At the GLLB-SC level, Ga₃AlP₄ (Pmm2) (strained +3.38% in shear between [100] and [010]) shows a computed smallest direct gap of 2.478 eV. According to vdW-DF-C09, a two-dimensional (2D) nanosheet of InSe (indium monoselenide) (ε_biax = +2.4% in plane) has an electron affinity of 4.61 eV. At the HSE06 hybrid DFT level, cubic strontium titanate (lattice fixed to that of BaTiO₃) shows a computed smallest direct gap of 3.490 eV. Experiment gives unstrained SrTiO3 (cubic perovskite, Pm-3m) a smallest direct gap of 3.75 eV. At the DFT-LDA level, antifluorite Rb2S (Fm-3m) (remark: without LO-TO splitting) shows a top optical phonon of 161 cm-1. According to DFT (PBE), Ti₆CN₅ (C2/m) ((001) biaxial strain, ε = +3%) has a longest distance from N to its first shell of neighbours of 2.217 Å and a strain normal to the (001) plane of -1.587 %. According to RPBE, a two-dimensional (2D) nanosheet of PbSe (lead selenide) has an electron affinity of 3.12 eV. At the PET-OMat-S (machine-learned potential) level, TiMo3N4 (P-6m2) (+1.5% biaxial strain in the (0001) plane, other dimensions held) shows an energy relative to the unstrained cell of 9.892 meV/atom and a mean in-plane stress, positive in tension of 10.12 GPa. According to DFT (PBEsol), WMo₃ (P2/m) has a volume of 15.4 Å³/atom. At the Tersoff (force field) level, high quartz (silica) ((0001) biaxial strain, ε = +1%) shows a lowest optical phonon at the zone centre (negative if imaginary) of -112.7 cm⁻¹. According to GW (G0W0 from PBE), copper(I) bromide-IV has a computed smallest direct gap of 1.885 eV. Experimentally, CuBr (cubic, F-43m) has a band gap of 2.94 eV (293 K). At the DFT-LDA level, β-silver bismuth selenide shows a volume of 23.3 Å³/atom. Measurements on it find a volume of 24.77 Å³/atom (diffraction). At the PET-OMAD-S (machine-learned potential) level, Ge₅SiN₈ (I-4) shows a volume of 11.0 Å³/atom. According to DFT (PBEsol), ErCoAgB₂ (I-4m2) has a volume of 12.1 Å³/atom. According to r2SCAN meta-GGA, RbF (F-43m) has a volume of 29.9 Å³/atom. As measured, RbF (Fm-3m) has a volume of 22.43 Å³/atom (diffraction). At the DFT (PBE) level, a two-dimensional (2D) nanosheet of SnSSe (remark: doubtful) shows an electron affinity of 5.10 eV. According to revPBE, HfO2 (P42/nmc) has a computed smallest direct gap of 4.894 eV. When HfO2 (phase not stated) is measured, the smallest direct gap is 5.9 eV.